DFT results

Formula, Space group, Case, measured, Functional, Remark, Result
Ti3Cu2AgS8, R-3m, -, -, r²SCAN, -, DOS within ~0.4 eV of EF 0.369 states/eV per atom
monoclinic chromium monosilicide, No. 14, -, -, WC, -, DOS within ~0.2 eV of EF 0.693 states/eV per atom
MnPt4Pd3, I4/mmm, -, -, MACE-MPA-0 (machine-learned potential), -, volume per atom 15.3 A^3/atom
BiSbSeTe2, -, sheet, -, vdW-DF2, doubtful, ionization potential 6.23 eV
NaIn2Br3, Immm, Imm2 order, -, DFT-LDA, doubtful: it includes the strain energy of another functional's geometry, energy relative to the ordered Immm structure -0.220 meV atom⁻¹
rhombohedral ScCuSO, No. 160, -, -, RPA@r2SCAN, doubtful: it includes the strain energy of another functional's geometry, E_form -1.97 eV per atom
HfNiGe2, Pmn21, +1.5% biaxial strain in the (100) plane, -, r²SCAN, -, largest Ge–ligand distance in the first coordination shell 3.142 Å; (100) out-of-plane strain -1.015 %
FeCoAl2, P4/mmm, -, -, r2SCAN-L, -, volume per atom 11.5 A^3/atom
orthorhombic UAu₂ intermetallic, No. 65, "(001) biaxial strain, ε = +2%", unstrained UAu2 (P-3m1): volume 20.30 Å³/atom (diffraction), HSE, -, volume per atom 21.4 A^3/atom
tetragonal Mn₂Ni₃ intermetallic, No. 139, -, -, GGA-PBEsol, not the ground state; doubtful: it relaxed to a cell whose proportions differ from the given one's by over 8%, E_form 0.04 eV per atom
trigonal GaAl₂Bi₃ intermetallic, No. 156, at the lattice parameters of GaAl₂Sb₃, -, r2SCAN0, -, calculated bandgap energy 1.00 eV
CsLaPbF6, P31c, P3 order with 100% unlike pairs, -, PET-MAD-S 1.6 (machine-learned potential), -, Voigt–Reuss–Hill shear modulus 17.56 GPa; VRH Young's modulus 47.40 GPa; max. Γ phonon freq. (computed cell) 386.0 cm⁻¹; energy per atom referenced to the P3-ordered phase with 60% unlike pairs 13.98 meV atom⁻¹; Voigt-Reuss-Hill Poisson ratio ν_VRH 0.350; longitudinal acoustic velocity (polycrystalline average) 3.485 km/s
orthorhombic Y₃Ni₄Ge₄ (yttrium nickel germanide), No. 71, -, -, r2SCAN+rVV10, -, DOS within ~0.4 eV of EF 0.549 states/eV per atom
orthorhombic AgNaMnTe₂ (silver sodium manganese telluride), No. 22, -, -, GAM, -, maximum local spin moment 4.182 μB
Co4Au5, I4/mmm, -, -, GGA-PBEsol, -, DOS within ~0.2 eV of EF 1.205 states/eV per atom; maximum local spin moment 1.819 μB
87R-SiC, R3m, "+1.5% uniaxial strain along [1-100], other dimensions held", "unstrained SiC (3C, F-43m): smallest direct gap 6.0 eV (298 K)", HSE, -, calculated smallest valence-to-conduction band gap at the same k-point 4.056 eV; E(ε) − E(0) 3.725 meV atom⁻¹; uniaxial stress σ (positive in tension) 7.661 GPa
monoclinic Zn₃Hg₅S₈ (zinc mercury sulfide), No. 6, -, -, GGA-PBEsol, -, E_form -0.39 eV per atom
tetragonal Mn₂STe, No. 122, -, -, r2SCAN+rVV10, not the ground state, E_form -0.78 eV per atom
Fe2BC3, Fmm2, -, -, HSE12s, doubtful: it relaxed to a cell whose proportions differ from the given one's by over 8%, magnetic moment 1.12 μ_B/atom
BeCaO2, I-42d, +0.5% biaxial strain in the (001) plane, -, vdW-DF3-opt1, -, volume per atom 10.1 A^3/atom
tetragonal MnPd₃Co₃Pt intermetallic, No. 99, at the lattice parameters of MnFe₃Co₃Pt, -, GGA-PBEsol, -, magnetic moment 1.14 μ_B/atom
tetragonal AISe, No. 84, +1% strain applied along the [100] axis, -, HLE17, -, hole eff. mass (directional harmonic avg.) 1.757 m0
tetragonal La₂CoNiCu₂Si₄, No. 99, "+3% biaxial strain in (110), no Poisson relaxation", -, r²SCAN, doubtful, DOS within ~0.2 eV of EF 0.517 states/eV per atom
tetragonal Pb₃HgS₄ (lead mercury sulfide), No. 123, -, -, optB88-vdW, doubtful: it includes the strain energy of another functional's geometry, E_form -0.55 eV per atom
monoclinic W₂S₃Se, No. 8, "(100) biaxial strain, ε = +1.2%", -, rev-vdW-DF2, -, volume per atom 19.0 A^3/atom
tetragonal MgHF, No. 109, -, -, RPA@r2SCAN, -, E_form -2.04 eV per atom
chalcopyrite silver indium disulfide, No. 122, -, "band gap 1.9 eV (chalcopyrite, direct, at unspecified low temperature, electroreflectance)", DFT-LDA, -, calculated bandgap energy 0.22 eV
triclinic Ag₂SnGeSi₂P₆, No. 1, "P1 ordered phase, 71% dissimilar pairs", -, DFT-LDA, -, DOS within ~0.4 eV of EF 0.141 states/eV per atom
monoclinic Au₇Ni₃ intermetallic, No. 12, -, -, MACE-MPA-0 (machine-learned potential), -, bulk elastic modulus 141 GPa
Cs3RbSe2, I-42d, -, -, GGA-PBEsol, -, volume per atom 46.3 A^3/atom
trigonal Lu₃TiSn₂N₂ (lutetium titanium tin nitride), No. 156, -, -, HSE, -, DOS within ~0.2 eV of EF 0.343 states/eV per atom
TaS2, R-3m, +2% uniaxial strain along [0001], -, rev-vdW-DF2, -, calculated bandgap energy 0.00 eV